Calculated properties

SrCu2Sb2 (P4/nmm), (100) surface, 6.8 Å film; r2SCAN+D4; work function: 4.16 eV
TiSeTe, 2D sheet; GGA-PBEsol; work function: 5.22 eV
tungsten silicide WSi$_{2}$, thin (001)-oriented layer, about 8 Å thick, with As for the outermost Si; r2SCAN meta-GGA; work function: 4.95 eV
Pd (Fd$\bar{3}$m, no. 227), (001) surface plane, 8.4 Å film; GGA-PBEsol; work function: 5.04 eV [experiment: Pd (Fm-3m): work function = 5 eV (polycrystal, preferred literature value)]
Nb$_{3}$CN$_{2}$ (Amm2, no. 38), (010) surface plane, 18.3 Å film; r2SCAN meta-GGA; work function: 4.29 eV
fcc Cu, (111) surface plane, 8.3 Å film; GGA-PBE; work function: 4.75 eV [experiment: work function = 4.94 eV (fcc, (111) face, photoemission spectral width with He I)]
TiGeSi (F222, no. 22), (110) surface plane, 8.5 Å film; GGA-PBEsol; work function: 4.07 eV
cobalt zirconium silicide Co$_{2}$ZrSi$_{2}$ (I4/mmm, no. 139), (100) surface plane, 7.4 Å film; GGA-PBEsol; work function: 4.58 eV
Y$_{2}$C electride (R$\bar{3}$m, no. 166), (11$\bar{2}$0) surface plane, 9.0 Å film; r2SCAN meta-GGA; work function: 2.79 eV [experiment: Y2C (R-3m): work function = 2.9 eV (polycrystal, photoelectron spectroscopy)]
CoRu intermetallic, thin (001)-oriented layer, about 12 Å thick; GGA-PBEsol; work function: 5.15 eV
FeB-type HfSi, (100) surface plane, 13.7 Å film; DFT-LDA; work function: 3.08 eV
Ti2InN3 (P-3m1), (10-10) surface, 10.6 Å film; GGA-PBEsol; work function: 3.74 eV
titanium silicide TiSi (Cmmm, no. 65), (100) surface plane, 5.4 Å film; DFT-LDA; work function: 4.18 eV
Cr$_{2}$Nb$_{2}$CN (P4mm, no. 99), (110) surface plane, 4.3 Å film; GGA-PBEsol (remark: doubtful); work function: 4.05 eV
L12 NiFe$_{3}$ (Pm$\bar{3}$m, no. 221), (111) surface plane, 6.0 Å film; vdW-DF; work function: 4.77 eV
tin lead germanide SnPbGe$_{2}$ (R3m, no. 160), (11$\bar{2}$0) surface plane, 6.7 Å film; GGA-PBE; work function: 4.65 eV
MoWGeSi$_{3}$ (Amm2, no. 38), (010) surface plane, 4.6 Å film; vdW-DF-cx; work function: 4.53 eV
CoNiSi4 (C2/m), (100) surface, 12.3 Å film; GGA-PBEsol; work function: 4.93 eV
WTe2 (Pmn21), sheet, 2 layers; r2SCAN+rVV10; work function: 4.64 eV [experiment: WTe2 (Pmn21): work function = 4.9 eV ((001) face, laser ARPES)]
NbSSe, 2D sheet; HSE03 (remark: doubtful: this k-mesh is coarse for a metal); work function: 5.22 eV
LiZn intermetallic, thin (111)-oriented layer, about 11 Å thick, with Cu for the outermost Li; PBEsol+D3(BJ); work function: 4.39 eV
WGeSi (I4mm, no. 107), (110) surface plane, 6.9 Å film; GGA-PBEsol; work function: 4.43 eV
manganese oxide MnO, thin (110)-oriented layer, about 9 Å thick, with Co for the outermost Mn; GGA-PBE; work function: 4.11 eV
IrAl$_{3}$ intermetallic (Pm$\bar{3}$m, no. 221), (111) surface plane, 13.3 Å film; revPBE; work function: 4.47 eV